First-principles data

[Slack's formula on r2SCAN+rVV10's elastic constants] BSe3W (R3m): κ_L (Slack, 300 K) = 4.5 W/m-K
[Slack's formula on r2SCAN's elastic constants] MgMnTeO6 (P42nm): κ_L (Slack, 300 K) = 14.6 W/m-K
[Slack's formula on r2SCAN's elastic constants] AlAs2KMg (P2/m): κ_L (Slack, 300 K) = 6.1 W/m-K
[Slack's formula on r2SCAN's elastic constants] Be4CMg2O4 (I4/mmm): κ_L (Slack, 300 K) = 45.7 W/m-K
[Slack's formula on r2SCAN+rVV10's elastic constants] CsKSb (Pnma): κ_L (Slack, 300 K) = 0.4 W/m-K
[Slack's formula on r2SCAN+U's elastic constants] Cu2O5Pd3 (Cccm): κ_L (Slack, 300 K) = 0.9 W/m-K
[Slack's formula on r2SCAN+rVV10's elastic constants] MgZn4S5 (I-4): κ_L (Slack, 300 K) = 3.1 W/m-K
[Slack's formula on r2SCAN's elastic constants] rhombohedral AlLaO3 (R-3c): κ_L (Slack, 300 K) = 18.8 W/m-K; vs lab value: thermal conductivity 11.5 W/(m K) (295 K, dc heated bar)
[Slack's formula on r2SCAN's elastic constants] C6CaK6N12NaSc (R3m): κ_L (Slack, 300 K) = 0.4 W/m-K
[Slack's formula on r2SCAN's elastic constants] As5CaCo4GeNaTi2W2 (Pm): κ_L (Slack, 300 K) = 6.0 W/m-K
[Slack's formula on r2SCAN's elastic constants] beta-H3KSi: κ_L (Slack, 300 K) = 0.9 W/m-K
[Slack's formula on r2SCAN's elastic constants] Au7Ga3InO14Rh3 (P6_3): κ_L (Slack, 300 K) = 0.8 W/m-K
[Slack's formula on r2SCAN+rVV10's elastic constants] ScSiSe3 (P-31m): κ_L (Slack, 300 K) = 2.2 W/m-K
[Slack's formula on r2SCAN's elastic constants] LaScP2O2N4 (C2/c): κ_L (Slack, 300 K) = 12.7 W/m-K
[Slack's formula on r2SCAN's elastic constants] GaGeN3Zn (P2_1): κ_L (Slack, 300 K) = 11.1 W/m-K
[Slack's formula on r2SCAN+U's elastic constants] Cs5NiO6 (P1): κ_L (Slack, 300 K) = 0.2 W/m-K
[Slack's formula on r2SCAN's elastic constants] CuGaGe4Ni4Ti5 (R3m): κ_L (Slack, 300 K) = 13.0 W/m-K
[Slack's formula on r2SCAN's elastic constants] BeN2Si (P-4m2): κ_L (Slack, 300 K) = 175.6 W/m-K
[Slack's formula on r2SCAN's elastic constants] LaNiAsO6 (P6322): κ_L (Slack, 300 K) = 3.9 W/m-K
[Slack's formula on r2SCAN's elastic constants] Ag4CdP12 (P2_1/c): κ_L (Slack, 300 K) = 1.2 W/m-K
[Slack's formula on r2SCAN+rVV10's elastic constants] InPS2Zn2 (Cmc2_1): κ_L (Slack, 300 K) = 3.3 W/m-K